Computed values

GaAlSb$_{2}$O$_{8}$ (#3) by r2SCAN meta-GGA -> mean atomic volume 10.3 Å3/atom
Ag$_{3}$SeF$_{2}$ (#71) by DFT (PBEsol) -> mean atomic volume 16.3 Å3/atom
CaWO$_{4}$ (calcium tungsten oxide) (#13) by HSE06 hybrid DFT -> mean atomic volume 12.9 Å3/atom; vs expt.: CaWO4 (I41/a): volume 13.03 Å³/atom (diffraction)
ordered HgSe$_{0.4}$Te$_{0.6}$ (#44) by DFT (PBEsol) -> mean atomic volume 32.2 Å3/atom
NiCu (I41/amd) by r2SCAN meta-GGA -> mean atomic volume 10.9 Å3/atom
NiCu3Al (Cm) by MACE-MPA-0 (machine-learned potential) -> mean atomic volume 12.4 Å3/atom
Ga$_{5}$P$_{2}$As$_{2}$Sb (#8) by r2SCAN meta-GGA -> mean atomic volume 22.8 Å3/atom
Zn3SnSe4 (I-42m) by DFT (PBEsol) -> mean atomic volume 25.6 Å3/atom